DFT results

Formula	Space group	System	expt.	Functional	Result
Ca2CdO3	P-3m1	N substituting for O (next to 3 Ca and 3 Cd), 1 in 12	-	PBEsol	reflectance (589 nm) 12.06 %; refractive index at 589 nm 2.046; imaginary refractive index (589 nm) 0.168; refractive index at 193 nm 2.121; imaginary refractive index (193 nm) 0.959
ZrP2O7	No. 58	-	ZrP2O7 (Pbca): volume 14.01 Å³/atom (diffraction)	HSE06	mean atomic volume 15.6 Å^3/atom
AlNi8	No. 139	(001) face, slab thickness = 7.0 Å	-	PBEsol	magnetic moment per atom 0.41 μB/atom
Al4Ni4CoTi	No. 8	-	-	SevenNet-l3i5 (machine-learned potential)	formation enthalpy -0.65 eV/atom